First-principles data

wolframite-type indium orthotantalate by r2SCAN+rVV10 → bulk elastic modulus 193 GPa [observed: bulk modulus = 179 GPa (wolframite)]
LaOs2 (P63/mmc) by LAK → unit-cell edge length a 5.439 angstrom, length of lattice vector c 9.379 angstrom [observed: a = 5.419, c = 9.083 Å (MgZn2 type (C14))]
gamma-trigermanium tetranitride by r2SCAN-L → unit-cell edge length a 8.249 angstrom [observed: a = 8.213 Å (powder, X-ray diffraction)]
α-Li2IrO3 (C2/m) by DFT (PBEsol) (remark: without LO-TO splitting) → maximum zone-center phonon frequency (no LO-TO splitting) 617 cm^-1 [observed: highest zone-centre phonon = 640 cm⁻¹ (powder, micro-Raman)]